SrMg$_2$Cd$_2$ (I4/mmm)
functional: rev-vdW-DF2
average DOS within approximately ±0.2 eV of the Fermi level: 0.576 states/eV per atom

CaRu2BGe2 (P4/mmm)
functional: r²SCAN
average DOS within approximately ±0.2 eV of the Fermi level: 0.331 states/eV per atom

Mn$_3$Pd$_3$Pt$_2$Ni$_2$ (P4mm)
functional: r²SCAN
remark: doubtful
average DOS within approximately ±0.2 eV of the Fermi level: 0.684 states/eV per atom

niobium(IV) carbide (P$\bar{6}$m2), -1.6% strain applied along the [0001] axis
functional: PBEsol+SOC
average DOS within approximately ±0.2 eV of the Fermi level: 0.836 states/eV per atom
average Fermi velocity: 3.537 10⁵ m/s

Pt$_4$Cu$_3$Sn (I4/mmm)
functional: PBEsol
average DOS within approximately ±0.2 eV of the Fermi level: 0.343 states/eV per atom
arithmetic mean of the Voigt and Reuss shear moduli: 68.36 GPa
Young's modulus (Voigt–Reuss–Hill average): 185.5 GPa
c$_{11}$: 294.4 GPa
c$_{12}$: 167.3 GPa
c$_{13}$: 192.2 GPa

NiRuCu$_3$ (Imm2)
functional: PBEsol
average DOS within approximately ±0.2 eV of the Fermi level: 0.907 states/eV per atom

RuCuZn$_2$ (R$\bar{3}$m)
functional: PBEsol
average DOS within approximately ±0.2 eV of the Fermi level: 0.540 states/eV per atom
average Fermi velocity: 4.752 10⁵ m/s
E − E(P4/mmm): 110.1 meV atom⁻¹

IrAg6 (I4/mmm)
functional: HISS
average DOS within approximately ±0.2 eV of the Fermi level: 0.405 states/eV per atom

WCu (Pmma), at the lattice parameters of WIr
functional: BLYP
average DOS within approximately ±0.2 eV of the Fermi level: 0.707 states/eV per atom
average Fermi velocity: 4.282 10⁵ m/s

ReTa2S4Se2 (#156)
functional: PBEsol
average DOS within approximately ±0.2 eV of the Fermi level: 0.745 states/eV per atom
DOS spin polarization near E$_F$: 10.77 %
maximum spin magnetic moment on a single atom: 0.376 μ_B

B2 MgY
functional: PBEsol
average DOS within approximately ±0.2 eV of the Fermi level: 1.266 states/eV per atom
average Fermi velocity: 2.827 10⁵ m/s
arithmetic mean of the Voigt and Reuss shear moduli: 20.88 GPa
Young's modulus (Voigt–Reuss–Hill average): 53.96 GPa
c$_{11}$: 53.40 GPa
c$_{12}$: 38.20 GPa
experiment: shear modulus = 26.8 GPa (Voigt average from measured stiffnesses), C11 = 53.3 GPa, C12 = 36.4 GPa

RhCo$_2$Ni (Pmm2)
functional: rMS-RPBEl
average DOS within approximately ±0.2 eV of the Fermi level: 0.737 states/eV per atom
average Fermi velocity: 3.509 10⁵ m/s
DOS spin polarization near E$_F$: -34.23 %
maximum spin magnetic moment on a single atom: 1.956 μ_B

Ba$_4$Mg$_3$Cu (P4/mmm)
functional: PBEsol
average DOS within approximately ±0.2 eV of the Fermi level: 1.010 states/eV per atom

NbPd3Au5 (Imm2)
functional: r²SCAN
remark: doubtful: the average over energy may be far from the value at the Fermi level itself, and can even change the other way
average DOS within approximately ±0.2 eV of the Fermi level: 0.761 states/eV per atom

In$_2$AlAs$_2$Sb (P$\bar{3}$m1), -1.5% equibiaxial strain in (0001)
functional: r2SCAN+D4
average DOS within approximately ±0.2 eV of the Fermi level: 0.390 states/eV per atom
E(ε) − E(0): 3.741 meV atom⁻¹
direction-averaged in-plane stress σ$_{ip}$ (positive for tension): -1.800 GPa

RuAg$_2$Cu$_3$ (P3m1)
functional: WC
average DOS within approximately ±0.2 eV of the Fermi level: 0.656 states/eV per atom
maximum spin magnetic moment on a single atom: 0.404 μ_B

CoNi$_4$ (R$\bar{3}$m), +2.4% strain applied along the [0001] axis
functional: PBEsol
average DOS within approximately ±0.2 eV of the Fermi level: 1.351 states/eV per atom
DOS spin polarization near E$_F$: -75.24 %
maximum spin magnetic moment on a single atom: 1.679 μ_B
E(ε) − E(0): 6.715 meV atom⁻¹
uniaxial stress σ (positive in tension): 8.710 GPa

Nb2Al (I4/mmm)
functional: PBEsol
average DOS within approximately ±0.2 eV of the Fermi level: 1.043 states/eV per atom
average Fermi velocity: 2.856 10⁵ m/s
arithmetic mean of the Voigt and Reuss shear moduli: 56.08 GPa
Young's modulus (Voigt–Reuss–Hill average): 150.7 GPa
c$_{11}$: 225.5 GPa
c$_{12}$: 146.8 GPa

NTe (Cmcm)
functional: r2SCAN+rVV10
average DOS within approximately ±0.2 eV of the Fermi level: 0.225 states/eV per atom
average Fermi velocity: 7.935 10⁵ m/s

Pt$_3$Cu$_4$ (R3m), at 6 gigapascals
functional: TPSS
average DOS within approximately ±0.2 eV of the Fermi level: 0.477 states/eV per atom

Ru$_2$PtAl$_3$ (P4/mmm)
functional: PBEsol
average DOS within approximately ±0.2 eV of the Fermi level: 0.492 states/eV per atom

Zr$_2$WAl$_2$ (P4/mbm), at the lattice parameters of Zr$_2$WSi$_2$
functional: r²SCAN
average DOS within approximately ±0.2 eV of the Fermi level: 0.643 states/eV per atom

VWZr$_2$C$_4$ (R$\bar{3}$m)
functional: LDA
average DOS within approximately ±0.2 eV of the Fermi level: 0.393 states/eV per atom

MnGa$_4$ (Im$\bar{3}$m), [110]–[001] shear strain: +3%
functional: HISS
remark: not the ground state
average DOS within approximately ±0.2 eV of the Fermi level: 0.334 states/eV per atom
DOS spin polarization near E$_F$: 21.15 %
maximum spin magnetic moment on a single atom: 3.137 μ_B
experiment: unstrained MnGa4 (cubic PtHg4 type, Im-3m): ordered moment = 0.8 μB (for Mn, 1.5 K, neutron powder diffraction)

WAlGe (I4mm)
functional: PBEsol+SOC
average DOS within approximately ±0.2 eV of the Fermi level: 0.451 states/eV per atom
average Fermi velocity: 3.940 10⁵ m/s

MgZnPt$_6$ (Fm$\bar{3}$m)
functional: HISS
average DOS within approximately ±0.2 eV of the Fermi level: 0.626 states/eV per atom

Cu$_5$Zn$_4$Ga (P4/mmm)
functional: HSE06
average DOS within approximately ±0.2 eV of the Fermi level: 0.192 states/eV per atom

BC$_2$V$_6$ (R$\bar{3}$), -0.5% equibiaxial strain in (0001)
functional: LDA
average DOS within approximately ±0.2 eV of the Fermi level: 0.823 states/eV per atom

CrMn$_2$Fe (Fm$\bar{3}$m)
functional: rSCAN
remark: doubtful
average DOS within approximately ±0.2 eV of the Fermi level: 0.620 states/eV per atom
average Fermi velocity: 1.692 10⁵ m/s
DOS spin polarization near E$_F$: 82.39 %
maximum spin magnetic moment on a single atom: 3.284 μ_B

ScTaC$_2$ (Pmmn), -3% strain applied along the [100] axis
functional: PBEsol
average DOS within approximately ±0.2 eV of the Fermi level: 0.153 states/eV per atom
E(ε) − E(0): 14.96 meV atom⁻¹
uniaxial stress σ (positive in tension): -13.88 GPa

RuAg$_3$Co$_2$ (P3m1), at the lattice parameters of RuNi$_3$Co$_2$
functional: mTASK
average DOS within approximately ±0.2 eV of the Fermi level: 0.558 states/eV per atom
DOS spin polarization near E$_F$: -30.44 %
maximum spin magnetic moment on a single atom: 1.894 μ_B

Ti$_2$MnPt$_2$CuIn$_2$ (P$\bar{4}$m2)
functional: HSE06
average DOS within approximately ±0.2 eV of the Fermi level: 0.385 states/eV per atom
DOS spin polarization near E$_F$: -10.52 %
maximum spin magnetic moment on a single atom: 4.255 μ_B